DFT results

Q: What does DFT-r2SCAN give for B2 YZn in Pm-3m (at 4 GPa)?
A: The computed band gap is 0.00 eV.
Measurements on YZn (Pm-3m) at ambient pressure find a band gap of 0 eV (a metal, no gap).

Task: estimate the DFT-PBE result for Sc4InB2N7 in Cm, No. 8 (-0.5% biaxial strain in the (001) plane).
Answer: lattice constant a 13.39 Å, lattice constant b 3.002 Å, lattice constant c 8.411 Å, density 4.174 g/cm³, mean distance to the nearest neighbour 1.867 Å and shortest distance from B to its first shell of neighbours 1.380 Å

Task: estimate the HSE06@PBE result for CsGaF4 in I-4m2, No. 119.
Answer: computed band gap 8.02 eV

Task: estimate the DFT-PBEsol result for ZrTa2W2Cr in C2/m, No. 12.
Answer: volume 16.9 Å³/atom

Task: estimate the PET-MAD-S 1.6 (machine-learned potential) result for PbZnSSe in P3m1.
Answer: elastic constant C44 2.69 GPa and Poisson's ratio (Hill average) 0.292

Task: estimate the PBE+D3 result for Pb2CGe in R3m (+5.4% shear strain between [0001] and [1-100]).
Answer: density of states at the Fermi level 0.243 states/eV per atom, energy relative to the unstrained cell 4.977 meV/atom and shear stress 1.097 GPa

Task: estimate the DFT-PBE result for Nb2WCN2 in Imm2.
Answer: volume 10.8 Å³/atom

Task: estimate the DFT (LDA) result for Bi2O2Se (bismuth oxyselenide) in I4/mmm, No. 139.
Answer: volume 17.7 Å³/atom
Measurements on it find a volume of 18.49 Å³/atom (diffraction).